{"formula": "hexagonal manganese sulfide MnS", "sg": "P6_3mc", "case": "cell parameters taken from MgS", "xc": "SCAN", "largest spin moment on one atom [μB]": 4.481, "experiment": "unstrained MnS (wurtzite, P63mc): ordered moment 5 μB (for Mn)"}
{"formula": "KFeO3", "sg": "Pm-3m", "case": "on the lattice of KOsO3", "xc": "HSE06", "largest spin moment on one atom [μB]": 3.477, "Poisson's ratio (Hill average)": 0.161, "longitudinal speed of sound in a polycrystal [km/s]": 6.746, "transverse speed of sound in a polycrystal [km/s]": 4.287, "elastic Debye temperature [K]": 620.9}
{"formula": "SrRuTeO6", "sg": "P-31c", "xc": "PBEsol+SOC", "largest spin moment on one atom [μB]": 1.420, "largest orbital moment on one atom, in size [μB]": 0.004}
{"formula": "orthorhombic CrAsSiO", "sg": "Pmmn", "case": "AFM ↑↓↑↓", "xc": "PBEsol+SOC", "largest spin moment on one atom [μB]": 3.317, "largest orbital moment on one atom, in size [μB]": 0.018, "energy relative to the parallel start [meV per Cr atom]": -129.2}
{"formula": "tetragonal Sr3NiN2O", "sg": "P4/mmm", "case": "-0.75% biaxial strain parallel to (001)", "xc": "HSE06", "largest spin moment on one atom [μB]": 1.211}
{"formula": "rhombohedral palladium cobalt copper oxide Pd4CoCu3O8", "sg": "R-3m", "xc": "HSE06", "largest spin moment on one atom [μB]": 0.956}
{"formula": "tetragonal Cr-Pt-In compound CrPt2In", "sg": "P4/mmm", "xc": "SCAN", "largest spin moment on one atom [μB]": 3.706}
{"formula": "trigonal cesium lithium chromium bromide Cs2LiCrBr6", "sg": "P-3m1", "case": "parallel spin configuration", "xc": "MS-PBEl", "largest spin moment on one atom [μB]": 2.966}
{"formula": "tetragonal DyCuOSe", "sg": "P4/nmm", "xc": "HSE06", "largest spin moment on one atom [μB]": 4.915}
{"formula": "monoclinic strontium manganese tungsten oxide Sr2MnWO6", "sg": "P2_1/c", "case": "+1.6% biaxial strain parallel to (100)", "xc": "PBEsol", "remark": "not the ground state", "largest spin moment on one atom [μB]": 4.171, "energy relative to the unstrained cell [meV/atom]": 4.461, "mean in-plane stress, positive in tension [GPa]": 3.540, "experiment": "unstrained Sr2MnWO6 (P21/c): ordered moment 4.54 μB (for Mn, 2.4 K, neutron powder diffraction)"}
{"formula": "tetragonal MnGe4S5", "sg": "I4", "case": "AFM, alternating (110) planes", "xc": "PBEsol", "largest spin moment on one atom [μB]": 4.194}
{"formula": "ScVNO", "sg": "P4/mmm", "case": "on the lattice of LuVNO", "xc": "HSE06", "largest spin moment on one atom [μB]": 2.517}
{"formula": "monoclinic BaMnSb2O8", "sg": "C2/m", "case": "parallel spin configuration", "xc": "LDA", "largest spin moment on one atom [μB]": 2.566}
{"formula": "orthorhombic lead iron tantalum oxide Pb2FeTaO6", "sg": "Pmm2", "case": "-1% uniaxial strain parallel to [001]", "xc": "LAK", "remark": "not the ground state", "largest spin moment on one atom [μB]": 4.171, "experiment": "unstrained Pb2FeTaO6 (alloy, R3m): ordered moment 3.08 μB (for Fe, 10 K, neutron powder diffraction)"}
{"formula": "cubic C4H12Br4FeAs", "sg": "F-43m", "case": "+4.5% [001]/[110] shear strain", "xc": "revPBE0", "largest spin moment on one atom [μB]": 3.959}
{"formula": "BaBe2NiB2O6F2", "sg": "P-3", "xc": "PBEsol", "largest spin moment on one atom [μB]": 1.592}
{"formula": "trigonal AcFeO6I", "sg": "P312", "xc": "PBEsol+SOC", "largest spin moment on one atom [μB]": 0.001}
{"formula": "Cs2NaMnH6", "sg": "P-3m1", "case": "+3% biaxial strain in the (0001) plane, other dimensions held", "xc": "AM05", "largest spin moment on one atom [μB]": 1.598, "energy relative to the unstrained cell [meV/atom]": 3.101, "mean in-plane stress, positive in tension [GPa]": 0.806}
{"formula": "monoclinic Na6CrFeSi2C2O14", "sg": "Pm", "case": "+0.75% [010]/[100] shear strain", "xc": "PBEsol", "remark": "not the ground state", "largest spin moment on one atom [μB]": 3.848, "energy relative to the unstrained cell [meV/atom]": 0.064, "shear stress [GPa]": 0.238}
{"formula": "cubic CsRbCdNiF6", "sg": "F-43m", "case": "AFM, alternating (111) planes", "xc": "HISS", "largest spin moment on one atom [μB]": 1.822}
{"formula": "MnCN2", "sg": "P63/mmc", "xc": "r²SCAN-L", "remark": "not the ground state", "largest spin moment on one atom [μB]": 4.480}
{"formula": "Li2MnSiSe4", "sg": "I-42m", "xc": "HSE06", "largest spin moment on one atom [μB]": 4.459}
{"formula": "rhombohedral indium lead iron chloride In2PbFeCl6", "sg": "R-3", "case": "-1.6% uniaxial strain parallel to [11-20]", "xc": "HSE06", "largest spin moment on one atom [μB]": 3.619}
{"formula": "monoclinic chromium titanium telluride CrTi2Te4", "sg": "C2/m", "case": "↑↑↓", "xc": "PBEsol", "largest spin moment on one atom [μB]": 2.851, "energy relative to the parallel start [meV per Cr atom]": 32.82, "density of states within about 0.4 eV of the Fermi level [states/eV per atom]": 0.752, "spin polarisation near the Fermi level [%]": 4.91}